Simulation summary

DFT (PBEsol) gives Sc2BN3 (C2/m) a theoretical band gap Eg of 0.00 eV.

PET-MAD-S 1.6 (machine-learned potential) predicts that Ca2Pb3Sn3 (P-4m2) (remark: without LO-TO splitting) has a highest Γ-point phonon frequency of 162 1/cm.

DFT-LDA gives LiPbH3 (Pm-3m) a K0 of 52 GPa.

DFT-LDA predicts that ordered Mo0.25W0.75 (Fm-3m) has a cell volume per atom of 15.3 Å³/atom.

PET-MAD-S 1.6 (machine-learned potential) predicts that Na3Cl2I (P-3m1) has a VRH shear modulus G of 14.15 GPa, an E_Hill of 35.51 GPa, an elastic stiffness c11 of 41.48 GPa, an elastic stiffness c12 of 13.84 GPa, an elastic stiffness c13 of 17.11 GPa and an elastic stiffness c33 of 37.87 GPa.

DFT (PBEsol) predicts that VGe2Sb (R3m) (biaxial ε∥ = -0.8%, (0001) plane) has a strain perpendicular to the (0001) plane of 0.622 %.

DFT (r2SCAN) predicts that cuprite Cu2O has an average electron effective mass of 0.92 m_0. As measured, it has an electron mass of 0.99 m_e (cuprite).

r2SCAN+rVV10 predicts that MoB2 (P6_3/mmc) has an elastic stiffness c33 of 706.7 GPa, an elastic stiffness c44 of 235.0 GPa, a Voigt-Reuss-Hill Poisson ratio ν_VRH of 0.200, a longitudinal wave velocity of the polycrystalline aggregate of 9.391 km s⁻¹, a polycrystalline shear wave velocity of 5.753 km s⁻¹ and an elastic-constant Debye temperature TD of 906.1 K. When MoB2 (phase not stated) is measured, the Debye temperature is 534 K (calorimetric, low-temperature heat capacity).